Computed values

When trigonal C$_5$Si$_4$V in P3m1 is calculated with PET-OMat-S (machine-learned potential), the formation energy is -0.12 eV per atom. We ran HSE on CsRbAuCl in F-43m and found that its density is 5.004 g/cm³, its mean distance to the nearest neighbour is 3.649 Å, its lattice constant a is 8.427 Å and its mean distance from the Cl site to its 8 nearest neighbours is 3.649 Å. We ran DFT-LDA on orthorhombic AlBGa$_2$P$_4$ in Amm2 (uniaxial ε_[010] = -4.5%, ε$_⊥$ = 0) and found that its energy relative to the unstrained cell is 24.83 meV/atom and its uniaxial stress, positive in tension is -10.23 GPa. When tetragonal Os-Al compound OsAl$_2$ in I4/mmm is calculated with r²SCAN, the calculated smallest direct gap is 1.446 eV. We ran HSE on hexagonal Ag-Co-Sn compound Ag$_2$CoSn in P6$_3$/mmc (remark: doubtful) and found that its formation energy is 0.18 eV per atom. We ran HSE on HfSn2O6 in P-31m and found that its calculated band gap is 4.86 eV. We ran TASK on rhombohedral B$_2$NP in R3m (+4.5% biaxial strain parallel to (10$\bar{1}$0), zero out-of-plane strain) and found that its calculated smallest direct gap is 0.886 eV. We ran PET-OMat-S (machine-learned potential) on hexagonal Hf-Zr-Al compound Hf$_2$Zr$_2$Al$_3$ in P6/mmm (remark: without LO-TO splitting) and found that its highest zone-center phonon frequency is 416 cm⁻¹. When Y3LiCu2 in P4/mmm (on the lattice of Y3PdCu2) is calculated with GGA-PBEsol, the density of states within about 0.2 eV of the Fermi level is 0.701 states/eV per atom, the Drude plasma energy (mean over directions) is 4.340 eV, the Drude plasma energy (in the basal plane) is 4.663 eV, the Drude plasma energy (along c) is 3.608 eV, the resistivity times mean free path, ρλ (mean over directions) is 12.59 10⁻¹⁶ Ω m² and the resistivity times mean free path, ρλ (in the basal plane) is 11.16 10⁻¹⁶ Ω m². When W3Mo in Cmmm is calculated with SevenNet-l3i5 (machine-learned potential), the volume is 16.1 Å³ per atom. When monoclinic CsAgO$_2$ (cesium silver oxide) in C2/c is calculated with r2SCAN+D3(BJ), the hole mass (harmonic mean over directions) is 2.685 m_e. When SnSi2Ge3 in I-4m2 is calculated with GGA-PBEsol, the volume is 23.5 Å³ per atom. When tetragonal La-Zn-Al compound LaZn$_2$Al$_2$ in P4/mmm is calculated with MACE-MPA-0 (machine-learned potential), the volume is 20.3 Å³ per atom. As measured, LaZn2Al2 (I4/mmm) has a volume of 20.29 Å³/atom (diffraction). When rhombohedral CuGaW$_2$O$_6$ (copper gallium tungsten oxide) in R3 ((0001) in-plane biaxial strain of +0.8%) is calculated with GGA-PBEsol, the density of states within about 0.2 eV of the Fermi level is 0.516 states/eV per atom, the energy relative to the unstrained cell is 1.302 meV/atom and the mean in-plane stress, positive in tension is 2.396 GPa. When trigonal CN$_3$TaW$_3$ in P3m1 is calculated with optB86b-vdW (remark: doubtful: it includes the strain energy of another functional's geometry), the formation energy is -0.19 eV per atom. We ran PET-OMAD-S (machine-learned potential) on tetragonal Ba-Pt-Al compound BaPtAl$_6$ in P4/mmm and found that its formation energy is -0.45 eV per atom. We ran OFR2 on tetragonal GeSbZr in P4/nmm (+1% uniaxial deformation along [001]) and found that its volume is 20.9 Å³ per atom. We ran r²SCAN on triclinic lithium niobate (LiNbO$_3$) in P$\bar{1}$ and found that its calculated band gap is 4.03 eV. Experimentally, LiNbO3 (trigonal, R3c) has a band gap of 4.2 eV (single crystal). We ran GGA-PBEsol on orthorhombic GeNiPtSi in Pmn2$_1$ (remark: without LO-TO splitting) and found that its highest zone-center phonon frequency is 446 cm⁻¹. When monoclinic Bi$_3$S$_3$SbTe$_3$ in Pm (-2.4% uniaxial deformation along [010]) is calculated with SevenNet-0+D3(BJ) (machine-learned potential), the energy relative to the unstrained cell is 1.784 meV/atom and the uniaxial stress, positive in tension is -0.807 GPa. We ran DFT-LDA on hexagonal Ta-Ru-Co compound TaRuCo in P6$_3$/mmc and found that its density of states within about 0.2 eV of the Fermi level is 0.658 states/eV per atom. We ran PET-OMat-S (machine-learned potential) on orthorhombic AsGaInN in Pmn2$_1$ ((001) in-plane biaxial strain of -2%) and found that its volume is 19.1 Å³ per atom. When cubic V$_6$PdSb (vanadium palladium antimonide) in Pm$\bar{3}$ is calculated with MACE-MPA-0 (machine-learned potential), the shear modulus (Hill average) is 54.30 GPa, the Young's modulus (Hill average) is 144.1 GPa, the elastic constant C11 is 232.8 GPa, the elastic constant C12 is 92.31 GPa, the elastic constant C44 is 45.68 GPa and the Poisson's ratio (Hill average) is 0.327. We ran GGA-PBEsol on orthorhombic titanium diselenide (TiSe$_2$) in Pbcn ((001) in-plane biaxial strain of -2.4%) (remark: without LO-TO splitting) and found that its highest zone-center phonon frequency is 327 cm⁻¹. When orthorhombic palladium diantimonide (PdSb$_2$) in Pnnm (+1.2% uniaxial deformation along [010]) is calculated with PBEsol+DMFT, the largest lasting moment of a d shell in the paramagnet is 0.018 μB, the largest instantaneous moment of a d shell is 0.773 μB and the mass enhancement of the quasiparticles is 1.009. We ran GGA-PBEsol on ZnO in P42/mnm and found that its volume is 12.3 Å³ per atom. Measurements on ZnO (P63mc) find a volume of 11.80 Å³/atom (diffraction). When rhombohedral ScY$_2$Ga$_2$N$_5$ (scandium yttrium gallium nitride) in R3m is calculated with GGA-PBEsol, the formation energy is -1.05 eV per atom. When Mo2CoP in Amm2 (on the lattice of Ta2CoP) is calculated with HSE, the density of states within about 0.2 eV of the Fermi level is 0.235 states/eV per atom and the mean Fermi velocity is 2.993 10⁵ m/s. When hexagonal Ti$_6$In$_2$P (titanium indium phosphide) in P$\bar{6}$2m is calculated with DFT-LDA (remark: doubtful: it includes the strain energy of another functional's geometry), the formation energy is -0.51 eV per atom. When cubic magnesium telluride (MgTe) in F$\bar{4}$3m ((111) in-plane biaxial strain of -1%) is calculated with WC, the volume is 33.0 Å³ per atom. When unstrained MgTe (P63mc) is measured, the volume is 33.00 Å³/atom (diffraction). When orthorhombic Mg-In-Al compound MgInAl in Imma is calculated with AM05, the formation energy is 0.09 eV per atom. When monoclinic scandium niobate (ScNbO$_4$) in C2/m is calculated with DFT-LDA (remark: doubtful), the hole mass (harmonic mean over directions) is 5.116 m_e.